DFT results

Crystal, Symmetry, System, Theory, Remark, Result, experimental value
Ag2 La1, No. 191, -, SCAN, -, electronic density of states near the Fermi level (within about 0.2 eV) 0.742 states/eV per atom; Fermi-surface average of v_F 4.741 10⁵ m/s, -
IrNi3Ge2Si2, Pm, -, MACE-MPA-0 (machine-learned potential), without LO-TO splitting, highest phonon wavenumber at q = 0 (without LO–TO splitting) 361 cm^-1, -
Na1 Sb1, No. 14, -3% uniaxial strain along [100], GGA-PBE, -, a 6.593 angstrom; b lattice parameter 6.457 angstrom; lattice constant c 12.50 angstrom; volumetric mass density 3.998 g/cm^3; mean distance to the closest neighbouring atom 3.064 angstrom; minimum first-shell coordination distance d_min of Sb 2.894 angstrom, "Na1 Sb1 (P21/c): a = 6.8, b = 6.34, c = 12.48 Å (experimental cell quoted from Crystal Structures 1, on the paper's own axes); unstrained Na1 Sb1 (P21/c): density = 4.03 g/cm³ (X-ray)"
Cl6 Sn1 Tl2, No. 225, -2.4% biaxial strain in the (001) plane, MACE-MPA-0 (machine-learned potential), -, E_strained − E_unstrained 1.825 meV per atom; mean in-plane normal stress in the tension-positive convention -0.456 GPa, -
Ga5AlN6, P31m, +0.75% biaxial strain in the (0001) plane, PET-OMat-S+D3(BJ) (machine-learned potential), -, E_strained − E_unstrained 1.648 meV per atom; mean in-plane normal stress in the tension-positive convention 3.072 GPa, -
Hg2 S1 Te1, No. 156, -1% uniaxial strain along [0001], GGA-PBE, -, volume 32.1 Å³ per atom, -
In1 N4 Sc3, No. 12, -, SevenNet-l3i5+D3(BJ) (machine-learned potential), -, volume 11.6 Å³ per atom, -
Mg1 Ni1 O2, No. 166, -, rigid-ion Morse (force field), -, lowest optical phonon frequency at Γ (imaginary shown as negative) 209.6 cm^-1, -
Al1 Ga3 O6, No. 146, +3% biaxial strain in the (0001) plane, GGA-PBEsol, -, electron effective mass 0.22 m0, -
Se6 Ta1 Te2 W3, No. 187, -, r2SCAN meta-GGA, -, electronic density of states near the Fermi level (within about 0.4 eV) 0.219 states/eV per atom, -
Re1 S4 Ti1, No. 187, at 2 GPa, DFT-LDA, -, electronic density of states near the Fermi level (within about 0.2 eV) 0.758 states/eV per atom; largest on-site spin moment 0.000 μB, -
Al1 Ga1 Ta2, No. 47, "-2.25% biaxial strain in the (001) plane, other dimensions held", GGA-PBE, -, electronic density of states near the Fermi level (within about 0.2 eV) 0.384 states/eV per atom; Fermi-surface average of v_F 5.876 10⁵ m/s, -